Simulation summary

Compound; Space group; Case; Method; Remark; Result; measured
As2 Cs2 Ge1; Ibam; S-on-As substitution (S_As), 1 in 12; LDA; -; "net spin moment of the cell 0.984 μB; largest spin moment on one atom 0.237 μB"; -
Cs2NaTbCl6; Fm-3m; -; HSE06; doubtful; calculated widest gap near the Fermi level 6.210 eV; Cs2NaTbCl6 (Fm-3m): optical gap 5.08 eV (nanostructure, UV-vis absorption)
chalcopyrite CdSiAs2; -; -; vdW-DF-cx; -; hole mass (harmonic mean over directions) 0.104 m_e; -
ordered Ba0.5Sr0.5SnSe2; P2/m; Ag-on-Sn substitution (Ag_Sn) (site 1 of 2), 1 in 8; PBEsol; doubtful: the moment doesn't fit the electron count, so bands are partly filled on this k-mesh; "net spin moment of the cell 0.584 μB; largest spin moment on one atom 0.041 μB"; -